r2SCAN+U gives Li4Ni3Pd3Nb2O16 [P1, No. 1] a maximum magnetic moment on an individual atom of 1.68 μB, a saturation magnetization of 0.00 T and an energetic preference for ferromagnetism over the lowest-lying alternative ordering of -2 meV per magnetic atom.
r2SCAN+rVV10 predicts that SnNbSe4 [P3m1, No. 156] (remark: the magnetic order is undecided) has a maximum magnetic moment on an individual atom of 0.61 μB, a saturation magnetization of 0.07 T, a magnitude of the spin polarisation of the Fermi-level density of states of 70 % and an energetic preference for ferromagnetism over the lowest-lying alternative ordering of 0.0 meV per magnetic atom.
r²SCAN gives CaCr6Sn [P21/m, No. 11] a maximum magnetic moment on an individual atom of 3.10 μB, a saturation magnetization of 0.00 T and a magnitude of the spin polarisation of the Fermi-level density of states of 0.00 %.
r²SCAN gives double hexagonal close-packed FeH a maximum magnetic moment on an individual atom of 2.54 μB, a saturation magnetization of 2.20 T, a magnitude of the spin polarisation of the Fermi-level density of states of 66 % and an energetic preference for ferromagnetism over the lowest-lying alternative ordering of 38 meV per magnetic atom. Measurements on FeH (ε' (double hcp), P63/mmc) find a saturation moment per atom of 1.1 μB (0 K, approximate, x about 1).
r²SCAN predicts that BaCa2MnPHF4 [R-3m, No. 166] has a maximum magnetic moment on an individual atom of 3.89 μB, a saturation magnetization of 0.00 T and an energetic preference for ferromagnetism over the lowest-lying alternative ordering of -388 meV per magnetic atom.
r2SCAN+rVV10 gives FeHfZrS5 [Pc, No. 7] a maximum magnetic moment on an individual atom of 3.06 μB, a saturation magnetization of 0.00 T, a magnitude of the spin polarisation of the Fermi-level density of states of 0.00 % and an energetic preference for ferromagnetism over the lowest-lying alternative ordering of -172 meV per magnetic atom.
r2SCAN+rVV10 predicts that Ni2Ir2S5 [P2/c, No. 13] has a maximum magnetic moment on an individual atom of 1.20 μB and a saturation magnetization of 0.00 T.
r²SCAN predicts that LaCu3O6 [P42/nmc, No. 137] (remark: the magnetic order is undecided) has a maximum magnetic moment on an individual atom of 0.80 μB, a saturation magnetization of 0.11 T, a magnitude of the spin polarisation of the Fermi-level density of states of 70 % and an energetic preference for ferromagnetism over the lowest-lying alternative ordering of -33 meV per magnetic atom.
r2SCAN+rVV10 gives MgSc2TaS6 [P-1] a maximum magnetic moment on an individual atom of 0.18 μB, a saturation magnetization of 0.00 T, a magnitude of the spin polarisation of the Fermi-level density of states of 0.00 % and an energetic preference for ferromagnetism over the lowest-lying alternative ordering of -15 meV per magnetic atom.
r²SCAN predicts that Sr2MnOS3 [P-1, No. 2] has a maximum magnetic moment on an individual atom of 4.06 μB, a saturation magnetization of 0.00 T and an energetic preference for ferromagnetism over the lowest-lying alternative ordering of -72 meV per magnetic atom.
r2SCAN+U predicts that NiTaO4 [I41md, No. 109] has a maximum magnetic moment on an individual atom of 1.17 μB, a saturation magnetization of 0.18 T and an energetic preference for ferromagnetism over the lowest-lying alternative ordering of 38 meV per magnetic atom.
r²SCAN predicts that Ti3Mn2CuO [Fd-3m, No. 227] has a maximum magnetic moment on an individual atom of 3.26 μB, a saturation magnetization of 0.00 T, a magnitude of the spin polarisation of the Fermi-level density of states of 0.00 % and an energetic preference for ferromagnetism over the lowest-lying alternative ordering of -67 meV per magnetic atom.
r2SCAN+U+rVV10 predicts that Fe3O(HPO4)2(OH)3 [Cm, No. 8] (remark: the magnetic order is undecided) has a maximum magnetic moment on an individual atom of 3.93 μB, a saturation magnetization of 0.23 T and an energetic preference for ferromagnetism over the lowest-lying alternative ordering of -116 meV per magnetic atom.
r²SCAN predicts that L21 Co2FeSi has a maximum magnetic moment on an individual atom of 3.10 μB, a saturation magnetization of 1.59 T, a magnitude of the spin polarisation of the Fermi-level density of states of 71 % and an energetic preference for ferromagnetism over the lowest-lying alternative ordering of 185 meV per magnetic atom. In the lab, it shows an ordered moment of 2.6 μB (L2_1 full Heusler, for Fe, 300 K, XMCD at L2) and a saturation magnetisation of 1.508 T (L21).
r2SCAN+U predicts that Ti2NbO5 [P-1] (remark: the magnetic order is undecided) has a maximum magnetic moment on an individual atom of 0.74 μB, a saturation magnetization of 0.13 T and an energetic preference for ferromagnetism over the lowest-lying alternative ordering of 0.0 meV per magnetic atom.
HSE06+D3 gives ScNbF7 [P21, No. 4] (remark: the magnetic order is undecided) a maximum magnetic moment on an individual atom of 0.53 μB, a saturation magnetization of 0.10 T and an energetic preference for ferromagnetism over the lowest-lying alternative ordering of 0.0 meV per magnetic atom.
r²SCAN predicts that Cu4O [C2/c, No. 15] has a maximum magnetic moment on an individual atom of 0.54 μB, a saturation magnetization of 0.03 T, a magnitude of the spin polarisation of the Fermi-level density of states of 14 % and an energetic preference for ferromagnetism over the lowest-lying alternative ordering of -33.8 meV per magnetic atom.
r²SCAN predicts that SrMgFe2 [Immm, No. 71] (remark: the magnetic order is undecided) has a maximum magnetic moment on an individual atom of 2.93 μB, a saturation magnetization of 0.61 T, a magnitude of the spin polarisation of the Fermi-level density of states of 22 % and an energetic preference for ferromagnetism over the lowest-lying alternative ordering of 0.0 meV per magnetic atom.
r2SCAN+U gives Ni3HfO5 [P21/c, No. 14] a maximum magnetic moment on an individual atom of 1.66 μB, a saturation magnetization of 0.00 T and an energetic preference for ferromagnetism over the lowest-lying alternative ordering of -92 meV per magnetic atom.
r²SCAN gives AgF2 [Cmce, No. 64] a maximum magnetic moment on an individual atom of 0.48 μB, a saturation magnetization of 0.00 T and an energetic preference for ferromagnetism over the lowest-lying alternative ordering of -67 meV per magnetic atom. Experimentally, AgF2 (orthorhombic, Pbca) has an ordered moment of 0.66 μB (for Ag, 4.2 K).
r²SCAN predicts that TiVSb [Pnma, No. 62] has a maximum magnetic moment on an individual atom of 1.48 μB, a saturation magnetization of 0.00 T, a magnitude of the spin polarisation of the Fermi-level density of states of 0.00 % and an energetic preference for ferromagnetism over the lowest-lying alternative ordering of -55 meV per magnetic atom.
r2SCAN+U gives Ni2FeNbO6 [R3, No. 146] a maximum magnetic moment on an individual atom of 3.91 μB, a saturation magnetization of 0.00 T and an energetic preference for ferromagnetism over the lowest-lying alternative ordering of -33 meV per magnetic atom.
r2SCAN+U gives Ni2FeRuO6 [R3] a maximum magnetic moment on an individual atom of 3.90 μB, a saturation magnetization of 0.46 T and an energetic preference for ferromagnetism over the lowest-lying alternative ordering of -170 meV per magnetic atom.
r2SCAN+U predicts that CuZnO2 [Cmmm, No. 65] has a maximum magnetic moment on an individual atom of 0.65 μB, a saturation magnetization of 0.00 T and an energetic preference for ferromagnetism over the lowest-lying alternative ordering of -57.2 meV per magnetic atom.
r2SCAN+U+rVV10 predicts that Fe3TaO7 [R-3m, No. 166] (remark: the magnetic order is undecided) has a maximum magnetic moment on an individual atom of 4.08 μB, a saturation magnetization of 0.39 T and an energetic preference for ferromagnetism over the lowest-lying alternative ordering of -62 meV per magnetic atom.
r2SCAN+U gives Cu3ZnBeO5 [Pmna, No. 53] a maximum magnetic moment on an individual atom of 0.65 μB, a saturation magnetization of 0.00 T and an energetic preference for ferromagnetism over the lowest-lying alternative ordering of -19 meV per magnetic atom.
r²SCAN predicts that CuSc2O4 [P-1, No. 2] has a maximum magnetic moment on an individual atom of 0.66 μB, a saturation magnetization of 0.00 T and an energetic preference for ferromagnetism over the lowest-lying alternative ordering of -6 meV per magnetic atom.
r²SCAN predicts that GdNbSiN4 [Pnma, No. 62] (remark: the magnetic order is undecided) has a maximum magnetic moment on an individual atom of 6.86 μB, a saturation magnetization of 0.00 T and an energetic preference for ferromagnetism over the lowest-lying alternative ordering of -1 meV per magnetic atom.
r²SCAN gives Li4FeNbSi2O9(O2) [Pm, No. 6] a maximum magnetic moment on an individual atom of 3.79 μB, a saturation magnetization of 0.00 T and an energetic preference for ferromagnetism over the lowest-lying alternative ordering of -71.8 meV per magnetic atom.
r²SCAN gives Ba2NiRuTe6 [P21] (remark: the magnetic order is undecided) a maximum magnetic moment on an individual atom of 0.42 μB, a saturation magnetization of 0.00 T, a magnitude of the spin polarisation of the Fermi-level density of states of 14 % and an energetic preference for ferromagnetism over the lowest-lying alternative ordering of 0.0 meV per magnetic atom.
r²SCAN predicts that V2ZnSn2 [Cmce] has a maximum magnetic moment on an individual atom of 1.64 μB, a saturation magnetization of 0.00 T and a magnitude of the spin polarisation of the Fermi-level density of states of 0.00 %.
r²SCAN gives Sr2Pb2HoCu3O8 [P4/mmm, No. 123] (remark: 4f moments left out) a maximum magnetic moment on an individual atom of 0.50 μB, a saturation magnetization of 0.00 T and an energetic preference for ferromagnetism over the lowest-lying alternative ordering of -68 meV per magnetic atom.